Computed values

According to r²SCAN, MgSnO3 (space group R3c) has an enthalpy of formation of -2.3 eV atom⁻¹.

At the r²SCAN level, the (301) surface of CaHg8 (space group I4/mmm) shows a specific surface energy of 0.3 J m-2.

At the r²SCAN level, tetragonal Y₃Ag₂ (space group No. 127) (no spin) shows a computed band gap of 0.0 eV.

At the r²SCAN level, a tetragonal Y₂BC₂(001) slab (space group No. 139) shows a work function φ of 3.1 eV.

At the r²SCAN level, orthorhombic Sr₃Fe₂O₇ (space group No. 63) (remark: the magnetic order is undecided) shows a maximum on-site magnetic moment of 3.38 μB, a magnetic polarization J of 0.62 T, a magnitude of the spin polarization at the Fermi level of 34 % and an energy of the lowest non-ferromagnetic order relative to the ferromagnetic state of -1 meV per magnetic atom. Experiment gives Sr3Fe2O7 (I4/mmm) an ordered moment of 3.58 μB (for Fe, give or take 0.11, the in-plane moment of an elliptical helix, smaller along c, at 10 K, by neutron diffraction, on a single crystal).

At the r²SCAN level, hexagonal NaCl (space group No. 194) shows a volume of 27 Å³ per atom. In experiments on NaCl (Fm-3m), the volume is 21.99 Å³/atom (293 K, diffraction).

At the r²SCAN level, tetragonal Fe₅Al₃ (space group No. 127) shows a volume of 13 Å³ per atom.

According to r²SCAN, orthorhombic Fe₃PbGe₂ (space group No. 65) has an enthalpy of formation of 0.1 eV atom⁻¹.